First-principles data

1. LiCo(SO4)2 (#12): PBE+U calculated minimum direct band gap 0.61 eV
2. SrGdPt8B2 (P6/mmm): r2SCAN meta-GGA max. atomic moment 7.04 μ_B, volume magnetization μ0M 0.42 T, absolute value of the spin polarization at EF 4 %, energy gain of the FM state over the most stable alternative spin configuration 0.0 meV per magnetic atom
3. Sr2CrWO6 (I4/m): r²SCAN+U+rVV10 formation energy from the elements -2.7 eV/atom
4. Th2AsCl2 (#166): DFT (PBE) calculated density 6.49 g cm⁻³, E_compound − E_competing phases 10 meV per atom, cohesion energy 5.34 eV/atom, electronic density of states at the Fermi level N(EF) 0.41 per eV per atom
5. BaMnNiAs2 (#129), transition: Néel: DFT (PBE) energy cost of spin disorder 203 meV per spin, local magnetic moment size in the magnetically disordered state relative to the ordered state 99 %, P(spin-disordered) − P(spin-ordered) 0.2 GPa
6. LiAlS2 (lithium aluminum disulfide) (#92): r²SCANh cell volume per atom 20 Å^3/atom
7. alpha-vanadium oxysulfate (#85): r²SCAN+U+rVV10 formation energy from the elements -1.9 eV/atom; vs measured: VO(SO4) (phase not stated): formation enthalpy -1309 kJ/mol (298 K)
8. Nb7O8 (#65): r2SCAN meta-GGA magnetic moment 0.0 μB/atom
9. ScFe6Co6 (#71): r2SCAN meta-GGA max. atomic moment 2.92 μ_B, volume magnetization μ0M 1.92 T, absolute value of the spin polarization at EF 58 %, energy gain of the FM state over the most stable alternative spin configuration 197 meV per magnetic atom
10. NaFe2O4 (P-1): r2SCAN meta-GGA max. atomic moment 3.85 μ_B, volume magnetization μ0M 0.00 T, energy gain of the FM state over the most stable alternative spin configuration -128 meV per magnetic atom
11. CoFeO2(OH)2 (Fdd2): r²SCAN+U cell volume per atom 8 Å^3/atom
12. ordered Cs0.2Rb0.8Au (#87): DFT (PBE) calculated density 5.21 g cm⁻³, E_compound − E_competing phases 15 meV per atom, cohesion energy 2.17 eV/atom
13. Li2OsNbO6 (#146): HSE06 hybrid DFT cell volume per atom 10 Å^3/atom
14. LiFeO2 (Pna21): r2SCAN meta-GGA max. atomic moment 3.54 μ_B, volume magnetization μ0M 0.00 T, energy gain of the FM state over the most stable alternative spin configuration -374 meV per magnetic atom; vs measured: LiFeO2 (tetragonal, I41/amd): ordered moment 4.5 μB (for Fe, 77 K)
15. TaWB2 (#38): r2SCAN meta-GGA bulk modulus K 330 GPa; vs measured: Ta0.5W0.5B (alloy, Cmcm): bulk modulus 337 GPa (radial X-ray diffraction in a diamond-anvil cell)
16. Zn7Ga6 (#148): DFT-LDA formation energy from the elements 0.1 eV/atom